First-principles data

AlNbO4 (space group P-4m2), cell parameters taken from ScNbO4; DFT-HSE06; theoretical band gap 3.00 eV
Zn4Sn2SiGeN8 (space group P1), (001)-plane biaxial strain: -3%, cell clamped out of plane; PW91; directional harmonic mean hole mass ⟨1/mh*⟩⁻¹ 0.509 m_e
Ba2TiPbO6 (space group Fm-3m); DFT-PBEsol (remark: doubtful); directional harmonic mean hole mass ⟨1/mh*⟩⁻¹ 1.167 m_e
W3NbGeSi7 (space group Cm); DFT-r2SCAN; crystal density 9.096 g cm⁻³; mean distance to the closest neighbouring atom 2.616 Å; lattice parameter a 8.564 Å; b-axis lattice constant 3.235 Å; c 12.59 Å; lattice angle β of the conventional cell 106.9 degrees
NaAgCl2 (space group P4/mmm), (110)-plane biaxial strain: +2.4%, cell clamped out of plane; DFT-PBE; theoretical smallest valence-to-conduction band gap at the same k-point 3.026 eV
BiNbSe4, nanosheet, -1.5% in-plane uniaxial strain perpendicular to the shortest lattice vector; SevenNet-l3i5 (machine-learned potential); strain energy Es 1.140 meV per atom; uniaxial stress as force per unit width (positive for tension) -0.537 N/m
YOBiS2 (space group P4/nmm); PBE+D3(BJ)-ATM; average volume per atom 21.2 Å³ per atom
InAlP2 (space group P-4m2), +1.6% equibiaxial strain in (001); DFT-PBE (remark: without LO-TO splitting); highest Γ-point phonon frequency 391 1/cm
LaHfNO2 (space group Pmma), cell parameters taken from LaTiNO2; DFT-r2SCAN; theoretical smallest valence-to-conduction band gap at the same k-point 1.679 eV [experiment: unstrained LaHfNO2 (Pnma): band gap 3.35 eV]
In2CdMnCl6 (space group R3); DFT-PBEsol; crystal density 3.652 g cm⁻³; mean distance to the closest neighbouring atom 2.607 Å; lattice parameter a 6.680 Å; c 21.52 Å; average In-site bond length (first coordination sphere) 3.107 Å
cubic perovskite PbSnO3 (space group Pm-3m); DFT-PBE; average volume per atom 14.3 Å³ per atom [experiment: PbSnO3 (Fd-3m): volume 15.39 Å³/atom (diffraction)]
PbGePBi (space group R3m), on the lattice of PbSnPBi; DFT-PBE; DOS within ~0.2 eV of EF 0.389 states/eV per atom; mean Fermi speed 6.806 10⁵ m/s
In2Al2GaSb5 (space group C2); DFT-PBE; average volume per atom 32.8 Å³ per atom
GaAlAsSb (space group R3m), +2% equibiaxial strain in (10-10); DFT-PBEsol; strain energy Es 7.529 meV per atom; avg. in-plane stress (+ = tension) 2.352 GPa
InGa2AlO6 (space group Cm); DFT (LDA); electron band mass 0.24 m_e
InBAsSb (space group Pmm2); DFT-PBEsol; average volume per atom 22.7 Å³ per atom